Simulation summary

revTPSS gives NiPtOCl2 in No. 15 (remark: doubtful: it includes the strain energy of another functional's geometry) a formation energy of -0.33 eV/atom.

r²SCAN gives B13P2 in No. 166 a density of states within about 0.4 eV of the Fermi level of 0.194 states/eV per atom.

In the lab, unstrained MgSiO3 (Pbca) shows a volume of 10.39 Å³/atom (diffraction). r²SCAN predicts that MgSiO3 in No. 14 (+3% (100) biaxial strain) has a volume of 10.9 Å³/atom.

TASK gives BaLuTe2H in No. 123 a hole mass (harmonic mean over directions) of 0.420 m_e.